Cs4U2V2O13 (Pmmn): calculated and measured properties

Volume
- calculated, r2SCAN: 19.76 Å³/atom
- experiment: 19.35 Å³/atom (diffraction)